With PBE+D3(BJ), we obtain for SiSSe in P3m1 (keeping the GeSSe lattice) a lowest zone-centre optic mode frequency (negative when imaginary) of 172.8 cm^-1.
With PBE, we obtain for InBP2 in R3m (-1.2% biaxial strain in the (0001) plane) a perpendicular strain ε$_⊥$ along the (0001) normal of 0.538 %.
With PBEsol, we obtain for Cd$_2$ZnSeTe$_2$ in P3m1 (biaxially strained by +0.75% in the (0001) plane) a unit-cell parameter a of 4.426 angstrom, a cell length c of 10.73 angstrom, a density of 5.693 g/cm³, an avg. NN distance r$_{NN}$ of 2.645 angstrom, a shortest Zn–neighbor distance in the first coordination shell of 2.627 angstrom and a longest Zn–neighbour distance in the first coordination sphere of 2.676 angstrom.
With HSE06@PBE, we obtain for HfZrF8 in C222 a calculated band gap E$_g$ of 8.46 eV.
With PET-MAD-S 1.6 (machine-learned potential), we obtain for In$_3$PAs$_2$ in Imm2 a bulk elastic modulus of 59 GPa.
Calculations on K$_2$Li$_8$TaNbO$_{10}$ in P1 (biaxially strained by +0.8% in the (010) plane) with HSE06 yield a calculated band gap E$_g$ of 5.71 eV.
Calculations on La$_3$MnBr$_3$ in Pm$\bar{3}$m (ferromagnetic (110) planes stacked antiferromagnetically) with PBE (remark: doubtful) yield a magnetic moment per atom of 0.00 Bohr magnetons per atom.
Calculations on GaAlNP in R3m (at 6 GPa) with PET-MAD-S 1.6 (machine-learned potential) yield a mean atomic volume of 14.7 Å3/atom.
Calculations on beta-lithium beryllium silicate (+2.25% uniaxial deformation along [010], cell otherwise fixed) with HSE06@PBE yield a calculated smallest direct gap of 8.015 eV.
Calculations on NbPtS$_4$ in P2/m with PBE+D3(BJ) yield a density of 6.109 g/cm³, an avg. NN distance r$_{NN}$ of 2.425 angstrom, a unit-cell parameter a of 5.429 angstrom, a b lattice parameter of 3.497 angstrom, a cell length c of 5.960 angstrom and a β (conventional cell) of 90.81 degrees.
With PBEsol, we obtain for HfZrSiGe in Pm (on the lattice of HfTiSiGe) an average DOS within approximately ±0.2 eV of the Fermi level of 0.240 states/eV per atom.
Calculations on ZrTiO4 in I-4m2 (-2% biaxial strain in the (001) plane) with MACE-MPA-0+D3(BJ) (machine-learned potential) yield a mean atomic volume of 13.0 Å3/atom.
Calculations on Ru$_2$AsSi in Fm$\bar{3}$m with RPBE (remark: doubtful) yield an average DOS within approximately ±0.2 eV of the Fermi level of 0.601 states/eV per atom and a Fermi-surface average of v$_F$ of 4.765 10⁵ m/s.
With WC, we obtain for Mg2WB6 in P6/mmm (remark: doubtful: it includes the strain energy of another functional's geometry) an E$_f$ of -0.24 eV/atom.
With PET-OMAD-S (machine-learned potential), we obtain for cubic barium titanium oxide (-0.5% uniaxial deformation along [110]) a total energy per atom referenced to zero strain of 0.272 meV atom⁻¹ and a uniaxial normal stress (compression negative) of -1.401 GPa.
With PBE, we obtain for Cd$_3$Pb$_2$Se$_4$Te in Cm a density of 5.732 g/cm³, an avg. NN distance r$_{NN}$ of 2.747 angstrom, a unit-cell parameter a of 15.02 angstrom, a b lattice parameter of 4.465 angstrom, a cell length c of 12.26 angstrom and a β (conventional cell) of 122.6 degrees.
With LAK, we obtain for Zn$_5$HgTe$_6$ in P3m1 a directionally averaged hole effective mass (harmonic mean) of 0.300 mₑ.
Calculations on Mn2PtNi5 in Cmmm (+1% uniaxial strain along [100]) with PET-OMat-S (machine-learned potential) yield a mean atomic volume of 12.0 Å3/atom.
With PBE, we obtain for MnP-type PdGe in Pnma a mean atomic volume of 16.8 Å3/atom. Experimentally, it has a volume of 15.75 Å³/atom (diffraction).
Calculations on Pb$_2$TiHfO$_6$ in Pmm2 (under biaxial strain of -3% in the (001) plane, other dimensions fixed) with LDA yield a total energy per atom referenced to zero strain of 30.98 meV atom⁻¹ and an average of the two in-plane principal stresses (tension taken as positive) of -13.13 GPa.
With optB88-vdW, we obtain for Zr5HfN6 in Pmmm (remark: doubtful: it includes the strain energy of another functional's geometry) an E$_f$ of -1.98 eV/atom.
Calculations on VTaCSi in R3m with SevenNet-l3i5 (machine-learned potential) yield a bulk elastic modulus of 190 GPa.
Calculations on SiZrO$_4$ in P$\bar{4}$m2 with r2SCAN (remark: doubtful: it includes the strain energy of another functional's geometry) yield an E$_f$ of -2.82 eV/atom. As measured, SiZrO4 (α, I41/amd) has a formation enthalpy of -2031.2 kJ/mol (298 K).
Calculations on RbAu$_3$O$_2$ in P$\bar{3}$m1 with PBE0 yield a calculated band gap E$_g$ of 3.61 eV.
Calculations on a 2D sheet of CaZnCl$_4$ with PBE yield an ionization potential of 7.94 eV.
Calculations on W2Se3Te in Imm2 (-1.5% biaxial strain in the (010) plane) with PBE+D3(BJ) yield a total energy per atom referenced to zero strain of 6.459 meV atom⁻¹ and an average of the two in-plane principal stresses (tension taken as positive) of -3.308 GPa.
Calculations on Li2NiZrO4 in C2/m with PW91 yield a mean atomic volume of 10.1 Å3/atom.
With PBE+D3(BJ), we obtain for BiVS$_4$ in P2/m an average DOS within approximately ±0.2 eV of the Fermi level of 0.348 states/eV per atom and a spin polarization ratio near the Fermi energy of 21.64 %.
Calculations on PdTe2 in P-3m1 (at 1.5 GPa) with PBE yield a unit-cell parameter a of 4.069 angstrom, a cell length c of 5.119 angstrom, a density of 8.181 g/cm³, an avg. NN distance r$_{NN}$ of 2.719 angstrom, a shortest Pd–neighbor distance in the first coordination shell of 2.719 angstrom and a longest Pd–neighbour distance in the first coordination sphere of 2.719 angstrom. Measurements on PdTe2 (Cd(OH)2 type, P-3m1) at ambient pressure find a = 4.037, c = 5.126 Å (293 K, X-ray powder diffraction). Measurements on PdTe2 (CdI2 type, P-3m1) at ambient pressure find a density of 8.29 g/cm³ (polycrystal).
Calculations on NbPtSe$_4$ in C2/m with PBE+D3(BJ) yield an average DOS within approximately ±0.2 eV of the Fermi level of 0.628 states/eV per atom.
With rev-vdW-DF2, we obtain for a 2D sheet of InSbTe$_3$ (keeping the BiSbTe$_3$ lattice) an electron work function of 5.22 eV.
Calculations on Al3Ga3WO12 in R3 with r2SCAN yield a calculated band gap E$_g$ of 3.51 eV.